DFT results

Task: estimate the r2SCAN meta-GGA result for Ir2Al5 (P63/mmc).
Answer: V/N 15 A^3/atom

Q: What does r2SCAN meta-GGA give for PrCd (Pm-3m)?
A: The V/N is 29 A^3/atom.
In the lab, it shows a volume of 27.87 Å³/atom (diffraction).

Q: What does r²SCAN+rVV10 give for Rb2MnTiS4 (Fddd)?
A: The V/N is 28 A^3/atom.

Q: What does r2SCAN meta-GGA give for TiPd4Zn3 (I4/mmm)?
A: The V/N is 14 A^3/atom.

Task: estimate the r²SCAN+rVV10 result for BaCdBi2 (I4/mmm).
Answer: V/N 33 A^3/atom

Task: estimate the r²SCAN+rVV10 result for C14H14BrNO5 (P21).
Answer: V/N 10 A^3/atom

Task: estimate the r²SCAN+U result for Ra2CrPaO6 (Fm-3m).
Answer: V/N 15 A^3/atom

Q: What does r2SCAN meta-GGA give for Sc6MgAl (P4/mmm)?
A: The V/N is 23 A^3/atom.

Q: What does r2SCAN meta-GGA give for Sc4Ru3Pd (P4/mmm)?
A: The V/N is 17 A^3/atom.

Q: What does r²SCAN+U give for Mn2FeV3(PO4)6 (P1)?
A: The V/N is 12 A^3/atom.

Q: What does r2SCAN meta-GGA give for Zr10Si3Sb3 (P-62m)?
A: The V/N is 21 A^3/atom.

Q: What does r2SCAN meta-GGA give for Cr2TiSe4 (C2/m)?
A: The V/N is 20 A^3/atom.

Task: estimate the r²SCAN+U result for CaMn16O32 (Pm).
Answer: V/N 11 A^3/atom

Q: What does r2SCAN meta-GGA give for Y4AuTe (Pnma)?
A: The V/N is 28 A^3/atom.

Q: What does r2SCAN meta-GGA give for VRhGa (P63/mmc)?
A: The V/N is 14 A^3/atom.

Task: estimate the r2SCAN meta-GGA result for PtAs2 (Pa-3).
Answer: V/N 18 A^3/atom
Experiment gives PtAs2 (Pa-3) a volume of 17.70 Å³/atom (diffraction).

Task: estimate the r2SCAN meta-GGA result for Sc2TiNi4Ge4 (Immm).
Answer: V/N 15 A^3/atom

Q: What does r2SCAN meta-GGA give for OsBe4Si (F-43m)?
A: The V/N is 9 A^3/atom.

Task: estimate the r²SCAN+rVV10 result for K3MnSc3Se8 (R-3m).
Answer: V/N 26 A^3/atom

Task: estimate the r²SCAN+rVV10 result for Sr3Pd2Sb4 (C2/m).
Answer: V/N 28 A^3/atom

Q: What does r2SCAN meta-GGA give for NbV5Ga6 (P2/m)?
A: The V/N is 15 A^3/atom.

Task: estimate the r2SCAN meta-GGA result for Ba2PdAuIn4 (Amm2).
Answer: V/N 28 A^3/atom

Q: What does r²SCAN+rVV10 give for C6H7BrN2O3Pb (P21/c)?
A: The V/N is 12 A^3/atom.
In experiments on C6H7BrN2O3Pb (P21/c), the volume is 12.17 Å³/atom (296 K, diffraction).

Task: estimate the r2SCAN meta-GGA result for LaCeMn2Sb2O2 (P4mm).
Answer: V/N 21 A^3/atom